At the DFT (r2SCAN) level, TiPdGe (Pnma) shows a density of 8.120 g/cm3, a mean nearest-neighbour (NN) spacing of 2.523 Å, a lattice constant a of 6.396 Å, a unit cell dimension b of 3.844 Å, a unit-cell edge length c of 7.550 Å and an average distance between Ge and its 9 nearest neighbours of 2.624 Å. In experiments on it, a = 6.371, b = 3.857, c = 7.537 Å (X-ray diffraction, on the paper's own axes).